crystal, space group, case, theory, remark, result, experiment
gallium monoxide (GaO), Imm2, -, r²SCAN, -, largest shear thickness coupling k2 4.6 %; largest clamped film e31f 0.49 C/m²; largest harvesting figure 3.8 GPa, -
Dy-Pd-Ga compound DyPdGa, Pnma, -, r²SCAN, -, highest phonon energy 25 meV, -
Ba2Ca2BiPO, I4mm, electrons, r2SCAN with spin–orbit coupling, "The undoped crystal's own electrons and holes change the coefficient by 10 μV/K or more up to 10¹⁸ per cm³ at 300 K, up to 10¹⁹ at 600 K and up to 10¹⁹ at 900 K, and the second set's often at heavier doping and lower temperature too. Those values hang on the gap, and on giving electrons and holes the same relaxation time. r2SCAN usually makes a gap too narrow. HSE06 gives these bands a gap of 0.37 eV", Seebeck coefficient at 300 K (doping 1e+18 per cm³) -301 μV/K; Seebeck coefficient at 300 K (doping 1e+19 per cm³) -140 μV/K; Seebeck coefficient at 300 K (doping 1e+20 per cm³) -50 μV/K, -
Ti2AlN, P63/mmc, -, r²SCAN, -, zero point swelling 0.66 % of volume; volume at 300 K 13.19 Å³/atom; density at 300 K 4.30 g/cm³; static bulk modulus 167 GPa; bulk modulus at 0 K 163 GPa; bulk modulus at 300 K 161 GPa, "density = 4.31 g/cm³ (hexagonal H phase, 298 K, calculated from lattice parameters), bulk modulus = 176.3 GPa (ultrasonic pulse echo)"